{"compound": "CuPt-ordered Ga0.5Al0.5As", "system": "-3% uniaxial deformation along [1-100]", "method": "GFN1-xTB (tight binding)", "average volume per atom [Å^3/atom]": 23}
{"compound": "ordered Sn2.5Ge0.5C2", "space_group": "Imm2, no. 44", "method": "PET-OMat-S (machine-learned potential)", "average volume per atom [Å^3/atom]": 19}
{"compound": "β-Si3N4", "space_group": "P63/m, no. 176", "system": "(10-10) in-plane biaxial strain of +1%", "experiment": "unstrained Si3N4 (P63/m): volume 10.39 Å³/atom (150 K, diffraction)", "method": "GFN1-xTB (tight binding)", "average volume per atom [Å^3/atom]": 11}
{"compound": "zinc-blende CdSe", "space_group": "F-43m, no. 216", "experiment": "CdSe (P63mc): volume 28.05 Å³/atom (diffraction)", "method": "r²SCAN+rVV10", "average volume per atom [Å^3/atom]": 29}
{"compound": "ordered HgS0.8Te0.2", "space_group": "I-4m2, no. 119", "method": "DFT (LDA)", "average volume per atom [Å^3/atom]": 26}
{"compound": "Al5InSb6", "space_group": "P31m", "system": "+1% biaxial strain in the (0001) plane", "method": "DFT (LDA)", "average volume per atom [Å^3/atom]": 30}
{"compound": "Li5InP", "space_group": "P4/mmm", "method": "PET-OMat-S (machine-learned potential)", "average volume per atom [Å^3/atom]": 18}
{"compound": "Ru2CSi", "space_group": "P21", "method": "DFT-PBEsol", "average volume per atom [Å^3/atom]": 12}
{"compound": "delafossite TaCuN2", "space_group": "R-3m, no. 166", "system": "(10-10) in-plane biaxial strain of +0.8%", "experiment": "unstrained TaCuN2 (R-3m): volume 12.38 Å³/atom (293 K, diffraction)", "method": "DFT-PBE", "average volume per atom [Å^3/atom]": 13}
{"compound": "Zn2SrSb2", "space_group": "P-3m1, no. 164", "experiment": "volume 27.06 Å³/atom (diffraction)", "method": "DFT-PBEsol", "average volume per atom [Å^3/atom]": 26}
{"compound": "ZrTiN", "space_group": "Cmmm", "system": "+2% uniaxial strain along [010]", "method": "DFT-PBE", "average volume per atom [Å^3/atom]": 14}
{"compound": "ordered Sc0.75Al0.125In0.125N", "space_group": "P2/m, no. 10", "system": "-1% uniaxial deformation along [010]", "method": "PET-OMAD-S (machine-learned potential)", "average volume per atom [Å^3/atom]": 11}
{"compound": "Zr4CAs4", "space_group": "I4/mmm, no. 139", "system": "under 6 GPa", "method": "MACE-MPA-0+D3(BJ) (machine-learned potential)", "average volume per atom [Å^3/atom]": 24}
{"compound": "Ti3WS3Se5", "space_group": "Pm, no. 6", "method": "vdW-DF", "average volume per atom [Å^3/atom]": 23}
{"compound": "phenacite-type Ge3N4", "method": "PET-OMat-S (machine-learned potential)", "average volume per atom [Å^3/atom]": 13}
{"compound": "ordered Al0.25In0.75As0.25Sb0.75", "space_group": "R3m, no. 160", "method": "PET-OMat-S+D3(BJ) (machine-learned potential)", "average volume per atom [Å^3/atom]": 32}
{"compound": "Ga3AlN4", "space_group": "Pm", "system": "+2% biaxial strain in the (001) plane", "method": "PET-OMat-S (machine-learned potential)", "average volume per atom [Å^3/atom]": 12}
{"compound": "Ge5Si2C", "space_group": "P3m1, no. 156", "system": "-1.5% uniaxial deformation along [11-20]", "method": "MACE-MPA-0 (machine-learned potential)", "average volume per atom [Å^3/atom]": 20}
{"compound": "C5SiN8", "space_group": "I-4, no. 82", "method": "DFT-PBEsol", "average volume per atom [Å^3/atom]": 6}
{"compound": "In6P5As", "space_group": "P3m1, no. 156", "method": "DFT-PBE", "average volume per atom [Å^3/atom]": 27}
{"compound": "ZnCuO2", "space_group": "P-4m2, no. 115", "method": "DFT (LDA)", "average volume per atom [Å^3/atom]": 11}
{"compound": "rock-salt ScS", "experiment": "volume 17.23 Å³/atom (diffraction)", "method": "DFT-PBE", "average volume per atom [Å^3/atom]": 18}
{"compound": "CdHgSe2", "space_group": "P3m1", "system": "-1.5% uniaxial strain along [1-100]", "method": "PET-OMat-S (machine-learned potential)", "average volume per atom [Å^3/atom]": 30}
{"compound": "BiTaK2O6", "space_group": "P4/mmm, no. 123", "system": "under 10 GPa", "method": "DFT-PBE", "average volume per atom [Å^3/atom]": 13}
{"compound": "ordered Pb3CdS1.5Se2.5", "space_group": "Pm, no. 6", "method": "DFT-PBEsol", "average volume per atom [Å^3/atom]": 26}
{"compound": "Al4Ni3", "space_group": "C2/m, no. 12", "system": "(100) in-plane biaxial strain of +2.4%", "method": "PET-OMAD-S (machine-learned potential)", "average volume per atom [Å^3/atom]": 14}
{"compound": "Ga3AlP4", "space_group": "Amm2", "method": "rSCAN", "average volume per atom [Å^3/atom]": 21}
{"compound": "alpha-TiO", "space_group": "C2/m, no. 12", "system": "(001) in-plane biaxial strain of +2%", "experiment": "unstrained TiO (C2/m): volume 10.80 Å³/atom (diffraction)", "method": "DFT-r2SCAN", "average volume per atom [Å^3/atom]": 11}
{"compound": "ZrTiSi2", "space_group": "Pmmm", "system": "at 16 GPa", "method": "DFT-PBEsol", "average volume per atom [Å^3/atom]": 14}
{"compound": "LiMnAs", "space_group": "P4/nmm", "system": "+1% biaxial strain in the (001) plane", "experiment": "unstrained LiMnAs (P4/nmm): volume 18.72 Å³/atom (diffraction)", "method": "PET-OMat-S (machine-learned potential)", "average volume per atom [Å^3/atom]": 16}
{"compound": "Al6MoTi", "space_group": "P4/mmm, no. 123", "system": "+1% uniaxial deformation along [001]", "method": "MACE-MPA-0 (machine-learned potential)", "average volume per atom [Å^3/atom]": 15}
{"compound": "ordered Ta0.5Nb0.5P", "space_group": "Pc, no. 7", "system": "(001) in-plane biaxial strain of +0.75%", "method": "DFT-PBEsol", "average volume per atom [Å^3/atom]": 16}